DFT results

gallium antimonide (GaSb), (1 1 0) slab, 10.8-Å-thick slab | PW91 | ionization potential (IP) 4.51 eV [experiment: ionisation energy 4.91 eV ((110) face)]
InGaS2 [P3m1], sheet, 2 layers | DFT-LDA | ionization potential (IP) 6.28 eV